Simulation summary

According to r²SCAN+rVV10, GaInNSb (R3m) (remark: doubtful) has a mean magnitude of the group velocity on the Fermi surface of 11.42 10⁵ m/s.

At the PET-OMat-S (machine-learned potential) level, CrMoN₂ (P4/mmm) shows an elastic stiffness c11 of 329.4 GPa, an elastic stiffness c12 of 255.8 GPa, an elastic stiffness c13 of 134.9 GPa, an elastic stiffness c33 of 495.0 GPa and an elastic stiffness c44 of -4.19 GPa.

At the TPSS level, BaSnSbCl (Amm2) (lattice fixed to that of PbSnSbCl) shows a N(E) within ~0.2 eV of EF of 0.273 states/eV per atom and a mean magnitude of the group velocity on the Fermi surface of 7.226 10⁵ m/s.

At the DFT (PBE) level, a 2D form of Cr₂PbGeI₂ (biaxial strain ε∥ = +0.5%) (remark: doubtful) shows a N(E) within ~0.2 eV of EF of 0.409 states/eV per atom and a spin polarization around the Fermi energy of 66.96 %.

According to rVV10, Pb₂BiTaO₆ (Pmm2) has a computed energy band gap of 1.2 eV.

At the DFT (r2SCAN) level, Co2InSb (P21) (remark: doubtful: it includes the strain energy of another functional's geometry) shows a heat of formation of 0.2 eV/atom.

In experiments on WSi2 (I4/mmm), the volume is 13.48 Å³/atom (diffraction). According to DFT (PBEsol), tetragonal WSi2 (I4/mmm) has an atomic volume of 13 Å³ per atom.

At the DFT (PBEsol) level, CsRbClI (P4mm) (-1.2% biaxial strain in the (001) plane) shows an electron effective mass m* of 0.38 m₀.